DFT results

Crystal	Space group	System	measured	Theory	Remark	Result
H2Mn2O3	P-3m1, no. 164	-	-	r2SCAN+rVV10	not the ground state	largest spin moment on one atom 4.548 μB
In5GaN5As	Cm, no. 8	(001) biaxial strain, ε = -1%	-	GFN1-xTB (tight binding)	-	energy relative to the unstrained cell 1.102 meV/atom; mean in-plane stress, positive in tension -1.025 GPa
B2 VRu	Pm-3m, no. 221	relaxed from P4/mmm	volume = 13.37 Å³/atom (diffraction)	mBEEF	-	volume 13.2 Å³/atom
Nb4WB6	Cmmm, no. 65	-	-	r2SCAN	-	energy of formation -0.67 eV/atom
K2Zr2O5	C2/m, no. 12	fixed K2Ti2O5 cell	-	PBEsol	-	onset of strong absorption (10 per μm) 4.951 eV; reflectance at 589 nm 10.68 %; refractive index at 589 nm 1.971; extinction coefficient at 589 nm 0.000; refractive index at 193 nm 2.523; extinction coefficient at 193 nm 0.890
PbGeSi	P-3m1, no. 164	(0001) biaxial strain, ε = -1.2%	-	mTASK	-	density of states within about 0.2 eV of the Fermi level 0.337 states/eV per atom
SrPbHf2O6	Imm2	-0.75% biaxial strain in the (100) plane	-	r2SCAN	-	onset of strong absorption (10 per μm) 4.422 eV; reflectance at 589 nm 15.20 %; refractive index at 589 nm 2.278; extinction coefficient at 589 nm 0.000; refractive index at 193 nm 2.619; extinction coefficient at 193 nm 1.327
In5AlNAs5	Cm	-	-	PBEsol	-	density of states within about 0.4 eV of the Fermi level 0.139 states/eV per atom
titanium monocarbide	P-6m2, no. 187	-	TiC (Fm-3m): volume = 10.13 Å³/atom (diffraction)	WC	-	volume 10.6 Å³/atom
HfTi2Ga4	Immm, no. 71	under an applied pressure of 8 GPa	-	r2SCAN	-	volume 15.5 Å³/atom
NiCu8In5	Amm2, no. 38	-	-	SOGGA	-	volume 14.5 Å³/atom
Pb3Cd2S5	I4/mmm, no. 139	+1.5% (100) biaxial strain, out-of-plane dimension fixed	-	r2SCAN+rVV10	-	calculated smallest direct gap 0.975 eV